Within DFT (PBEsol), monoclinic YNbO4 (space group P21/c, No. 14) (biaxially strained by -1.5% in the (100) plane) (remark: doubtful) is found to have an effective mass of electrons of 0.65 m0. zincblende GaAs (space group F-43m, No. 216) ([110]–[001] shear strain: +4.5%) was studied in DFT (PBEsol), where its nearest-neighbor distance averaged over all atoms equals 2.443 Å, its minimum distance from As to its nearest neighbors equals 2.443 Å and its maximum first-shell As–neighbour separation r_max equals 2.488 Å. trigonal InGa3Se3S (space group P3m1, No. 156) (+2% biaxial strain in (0001), no Poisson relaxation) was studied in rev-vdW-DF2 (remark: doubtful: the gap is so narrow that the bands may be inverted), where its harmonic average of the effective mass of holes over crystal directions equals 0.206 m0. Within RPBE, cubic Ba2LaNbO6 (space group Fm-3m, No. 225) is found to have a lowest zone-centre optic mode frequency (negative when imaginary) of -127.5 cm⁻¹. Within DFT (PBEsol), rutile GeO2 (space group P42/mnm, No. 136) (+1% biaxial strain in (001), no Poisson relaxation) is found to have a nearest-neighbor distance averaged over all atoms of 1.890 Å, a minimum distance from Ge to its nearest neighbors of 1.890 Å and a maximum first-shell Ge–neighbour separation r_max of 1.941 Å. YScSi2O7 (space group C2) was studied in DFT (PBEsol), where its D_calc equals 3.759 g cm⁻³, its nearest-neighbor distance averaged over all atoms equals 1.731 Å, its lattice parameter along the a axis equals 6.689 Å, its unit-cell parameter b equals 8.674 Å, its c equals 4.695 Å and its β (conventional cell) equals 101.6 deg. cubic ordered Mg0.75Zn0.25Se (space group Pm-3m, No. 221) was studied in DFT (PBE), where its V/N equals 20.5 A^3/atom. Within DFT (PBE), monoclinic Pd2Ni2GeSi3 (space group Pm, No. 6) (biaxially strained by -2.4% in the (010) plane) is found to have a maximum first-shell Si–neighbour separation r_max of 2.791 Å and a lattice strain perpendicular to the (010) planes of 3.756 %. alpha-Ta was studied in DFT (PBEsol), where its V/N equals 17.7 A^3/atom. Measurements on it find a volume of 18.01 Å³/atom (diffraction). tetragonal ordered RbBr0.5I0.5 (space group P4/mmm, No. 123) (lattice parameters set to Cs2BrI values) was studied in DFT (PBE), where its average electronic part of the relative permittivity equals 2.800. trigonal LaScO3 (space group P-3m1, No. 164) was studied in DFT (PBEsol), where its V/N equals 13.4 A^3/atom. In the lab, LaScO3 (Pnma) shows a volume of 13.31 Å³/atom (diffraction). Ge2C (space group P3m1) (at 6 GPa) was studied in DFT (PBEsol), where its lattice parameter along the a axis equals 3.175 Å, its c equals 19.51 Å, its D_calc equals 6.135 g cm⁻³, its minimum distance from Ge to its nearest neighbors equals 1.950 Å and its dilatation ΔV/V equals -4.925 %. Within r2SCAN+rVV10, L12 NbRu3 (at 10 GPa) is found to have a theoretical VBM–CBM gap of 0.00 eV. When NbRu3 (phase not stated) at ambient pressure is measured, the band gap is 0 eV (a metal, no gap). orthorhombic ordered Ta0.25Nb0.75N (space group Pmm2, No. 25) (biaxially strained by -1.5% in the (001) plane) was studied in DFT (PBEsol), where its lattice parameter along the a axis equals 2.911 Å, its unit-cell parameter b equals 5.435 Å, its c equals 5.168 Å, its D_calc equals 10.47 g cm⁻³, its nearest-neighbor distance averaged over all atoms equals 2.171 Å and its minimum distance from Nb to its nearest neighbors equals 2.170 Å. tetragonal BaSrHf2O6 (space group P4/mmm, No. 123) (-1% axial strain in the [001] direction) was studied in DFT (PBE), where its effective mass of electrons equals 0.48 m0. Within MACE-MPA-0 (machine-learned potential), rutile TiO2 (+2% axial strain in the [001] direction) (remark: without LO-TO splitting) is found to have a highest phonon wavenumber at q = 0 (without LO–TO splitting) of 761 cm⁻¹. In experiments on unstrained TiO2 (rutile, P42/mnm), the highest zone-centre phonon is 826 cm⁻¹ (B2g, highest Raman-active mode). Within PBE+D3(BJ), Ga2AlN3 (space group P3m1) (+1.6% biaxial strain in the (10-10) plane) is found to have a theoretical VBM–CBM gap of 2.22 eV. In the lab, Ga2AlN3 (alloy, P63mc) shows a band gap of 4.09 eV (film, photoluminescence peak). Within GLLB-SC, tetragonal Zr3GeO8 (space group I-42m, No. 121) (biaxially strained by +0.8% in the (001) plane) is found to have a theoretical direct gap E_g,dir of 7.103 eV. Within DFT (PBE), Sn2Ge3Te5 (space group Cm) (+2.4% biaxial strain in the (001) plane) is found to have a lattice parameter along the a axis of 14.88 Å, a unit-cell parameter b of 4.437 Å, a c of 10.58 Å, a D_calc of 5.952 g cm⁻³, a nearest-neighbor distance averaged over all atoms of 2.894 Å and a minimum distance from Ge to its nearest neighbors of 2.819 Å. Sn2Si (space group Imma) (+1% uniaxial strain along [010]) was studied in DFT (r2SCAN), where its electronic density of states near the Fermi level (within about 0.2 eV) equals 0.057 states/eV per atom, its E_strained − E_unstrained equals 0.824 meV/atom and its uniaxial stress (+ tensile, − compressive) equals 0.886 GPa. Na3IrMn2O6 (space group C2/m) was studied in PBE+U, where its maximum local spin moment equals 4.430 Bohr magnetons. Within revPBE, NiFe (space group Pm-3m) is found to have a V/N of 12.0 A^3/atom. Measurements on NiFe (P4/mmm) find a volume of 11.49 Å³/atom (diffraction). rhombohedral Hg3Zn2S3Se2 (space group R3m, No. 160) was studied in SevenNet-l3i5 (machine-learned potential), where its B_0 equals 52 GPa. Within DFT (PBE), tetragonal ordered Cd0.5Zn0.5O (space group P-4m2, No. 115) (-0.75% axial strain in the [100] direction) is found to have a V/N of 14.4 A^3/atom. Within DFT (PBEsol), monoclinic Li2FeSe3 (space group Cm, No. 8) is found to have a heat of formation of -0.57 eV atom⁻¹. orthorhombic TaZrV2Si4 (space group Pmm2, No. 25) was studied in DFT (PBE), where its electronic density of states near the Fermi level (within about 0.2 eV) equals 0.685 states/eV per atom. tetragonal KNiF3 (space group I4/mcm, No. 140) was studied in DFT (PBEsol) (remark: not the ground state), where its net magnetic moment μ equals 0.40 μ_B/atom. Within DFT (PBEsol), trigonal BaSi2 (space group P-3m1) is found to have a heat of formation of -0.42 eV atom⁻¹. Experiment gives BaSi2 (Pnma) a formation enthalpy of -36.6 kcal/mol (298 K). monoclinic ordered WS0.25Se1.75 (space group Pm, No. 6) (biaxially strained by -0.5% in the (001) plane) was studied in PBE+D3(BJ) (remark: doubtful), where its effective mass of electrons equals 0.44 m0. trigonal Ge2Au2Te5 (space group P-3m1, No. 164) (lattice parameters set to Ge2Ga2Te5 values) was studied in r2SCAN+rVV10 (remark: doubtful), where its electronic density of states near the Fermi level (within about 0.2 eV) equals 0.481 states/eV per atom. monoclinic ordered Cs0.5Rb0.5Cl4 (space group Pc, No. 7) was studied in DFT-LDA, where its V/N equals 27.0 A^3/atom. BaSrZr2O6 (space group P4/mmm) (at 1.5 GPa) was studied in HSE06@PBE, where its theoretical direct gap E_g,dir equals 5.191 eV.